First-principles data

Formula & Symmetry & Functional & Remark & Highest zone-center phonon frequency [cm-1] & lab value \\
\hline
CoTiTa2O8 & Immm & r2SCAN+U & without LO-TO splitting & 835 & - \\
As2Te2Se & R-3m & HSE06+D3 & without LO-TO splitting & 241 & - \\
Na3Sm4BiRh5Ta3O24 & P21/m & DFT (r2SCAN) & without LO-TO splitting & 924 & - \\
LiHoMgWN4 & Pc & DFT (r2SCAN) & without LO-TO splitting & 892 & - \\
ordered Hf0.3Ti0.7O2 & P21/c & hybrid DFT (HSE06) & without LO-TO splitting & 823 & - \\
ZnTiMoO6 & R3 & r2SCANh & without LO-TO splitting & 874 & - \\
MgAlF5 & C2/c & DFT (r2SCAN) & without LO-TO splitting & 762 & - \\
3R-silver indium oxide & - & DFT (r2SCAN) & without LO-TO splitting & 612 & highest zone-centre phonon = 614 cm⁻¹ (3-layer polytype, powder, Raman) \\
NaScTi15O32 & Pm & B3LYP & without LO-TO splitting & 917 & - \\
Na5Mn2GaF12 & P-1 & r2SCAN+U & without LO-TO splitting & 532 & - \\
MoO3 & P63 & hybrid DFT (HSE06) & without LO-TO splitting & 1027 & MoO3 (α, orthorhombic, Pnma): highest zone-centre phonon = 995 cm⁻¹ (powder, Raman-active modes only, Raman scattering) \\
Cu3Co2AlO6 & P-3m1 & r2SCAN+U & without LO-TO splitting & 809 & - \\
Li2PdC2 & P-3m1 & hybrid DFT (HSE06) & without LO-TO splitting & 1958 & - \\
FeTi6SbO16 & C2/m & r2SCAN+U & without LO-TO splitting & 805 & - \\
Mn6Sb2S9 & P-31m & r2SCAN+rVV10 & without LO-TO splitting & 299 & - \\
ordered LaIn0.25Al0.75N2 & P3121 & hybrid DFT (HSE06) & without LO-TO splitting & 807 & - \\
In5Ta5O4(CN2)F20 & P4/nmm & hybrid DFT (HSE06) & without LO-TO splitting & 2247 & - \\
nickel metasilicate & R-3 & r2SCAN+U & without LO-TO splitting & 795 & - \\
La2BeO4 & Pnma & DFT (r2SCAN) & without LO-TO splitting & 759 & - \\
NaBaCdGaS4 & I-4 & DFT (r2SCAN) & without LO-TO splitting & 348 & - \\
BaTi2O3F4 & Fmm2 & r2SCANh & without LO-TO splitting & 782 & - \\
santarosaite (copper metaborate) & - & r2SCAN+U & without LO-TO splitting & 1199 & - \\
pseudobrookite Sc2TiO5 & - & DFT (r2SCAN) & without LO-TO splitting & 780 & - \\
Na5Mn2AlF12 & P21/c & r2SCAN+U & without LO-TO splitting & 628 & - \\
K2NaSbSeS3 & Cm & r2SCAN+rVV10 & without LO-TO splitting & 370 & - \\
terbium orthoferrite & R3c & r2SCAN+U & without LO-TO splitting & 670 & - \\
Mg2Ga2(CN2)5 & P-1 & r2SCANh & without LO-TO splitting & 2238 & - \\
CaMgSn2S4 & R-3m & r2SCAN+rVV10 & without LO-TO splitting & 324 & - \\
KAlTi7O16 & Pm & B3LYP & without LO-TO splitting & 807 & - \\
YTiRuO6 & C2/m & DFT (r2SCAN) & without LO-TO splitting & 706 & - \\
SrAl2O(BO3)2 & R32 & DFT (r2SCAN) & without LO-TO splitting & 1289 & - \\
YCrWO6 & P312 & DFT (r2SCAN) & without LO-TO splitting & 805 & - \\